Calculated properties

Within PBEsol, PbSi5CGe5 (P3m1, trigonal) is found to have an atomic volume of 20.7 Å³ per atom.

Within MACE-MPA-0 (machine-learned potential), CuAlW2O8 (P-3m1) is found to have an atomic volume of 13.9 Å³ per atom.

As measured, UPt2Si2 (P4/nmm) has a volume of 17.07 Å³/atom (diffraction). UPt2Si2 (I4/mmm) was studied in mBEEF, where its atomic volume equals 16.2 Å³ per atom.

Within PBEsol, TaNi7 (C2/m, monoclinic) (non-spin-polarized) is found to have an atomic volume of 11.1 Å³ per atom.

Cs2ScI5 (P4/mmm, tetragonal) (uniaxially strained by -0.75% along [001]) was studied in PET-OMat-S (machine-learned potential), where its atomic volume equals 52.5 Å³ per atom.

Pb2FeSbO6 (Fm-3m, cubic) was studied in r2SCAN (remark: not the ground state), where its atomic volume equals 12.7 Å³ per atom.

Within PBE, Mn23B2C4 (Imm2, orthorhombic) is found to have an atomic volume of 9.7 Å³ per atom.

Co6ZrSi4 (P-6m2, hexagonal) was studied in PBEsol, where its atomic volume equals 11.6 Å³ per atom.